V2Ru3Si (P-3m1) | r2SCAN | formation energy per atom: -0.53 eV atom⁻¹
Zr4Ir (I4/m, #87) | r2SCAN | formation energy per atom: -0.40 eV atom⁻¹
Ba2BiNbO6 (R-3, #148) | HSE06+D3 | formation energy per atom: -2.60 eV atom⁻¹
Sc7As3Te6 (C2/m) | r²SCAN+rVV10 | formation energy per atom: -1.49 eV atom⁻¹
Fe2Ir (I4/mmm, #139) | r2SCAN | formation energy per atom: -0.17 eV atom⁻¹
Ag2InGaTe2Se2 (C2) | r2SCAN | formation energy per atom: -0.43 eV atom⁻¹
Cu2SiSe3 (Cc, #9) | B3LYP | formation energy per atom: -0.42 eV atom⁻¹
Mg2TiO4 (P4122) | r²SCANh | formation energy per atom: -3.19 eV atom⁻¹ [measured: Mg2TiO4 (Fd-3m): formation enthalpy = -2164 kJ/mol (298 K)]
Mg6Ag5Tl (Cmmm, #65) | r2SCAN | formation energy per atom: -0.17 eV atom⁻¹
Mo5Se4 (I4/m), no spin | r2SCAN | formation energy per atom: -0.28 eV atom⁻¹
NaSn4Se8 (P-3m1) | r²SCAN+rVV10 | formation energy per atom: -0.54 eV atom⁻¹
Y3Pt2In3 (P-62m, #189) | r²SCAN+rVV10 | formation energy per atom: -0.99 eV atom⁻¹
Co3Sb4O6F6 (R3) | r²SCAN+U+rVV10 | formation energy per atom: -1.90 eV atom⁻¹
AuPb3 (I-42m, #121) | r2SCAN | formation energy per atom: -0.07 eV atom⁻¹ [measured: formation enthalpy = -6.399 kJ/mol (298 K, drop solution calorimetry in liquid lead)]
Fe7Ga (P4/mmm, #123) | r²SCAN+rVV10 | formation energy per atom: -0.07 eV atom⁻¹
PbSnTeSe (R3m, #160) | vdW-DF3-opt2 | formation energy per atom: -0.42 eV atom⁻¹
Hf6CoSb2 (P-62m) | r2SCAN | formation energy per atom: -0.52 eV atom⁻¹
LiMnVF6 (P321, #150) | r²SCAN+U | formation energy per atom: -3.13 eV atom⁻¹
Cu2Mg(PO4)2 (P1) | r²SCAN+U | formation energy per atom: -2.16 eV atom⁻¹
scheelite-type lutetium orthoarsenate | r2SCAN | formation energy per atom: -2.57 eV atom⁻¹
Nd4HgTe3 (Cmmm, #65) | r²SCAN+rVV10 | formation energy per atom: -1.44 eV atom⁻¹
Hf5ZnSb3 (P63/mcm) | r2SCAN | formation energy per atom: -0.57 eV atom⁻¹
Ag2MgGeS4 (I-4, #82) | r²SCAN+rVV10 | formation energy per atom: -0.64 eV atom⁻¹
KCaBO3 (C2/c, #15) | r²SCAN0 | formation energy per atom: -2.79 eV atom⁻¹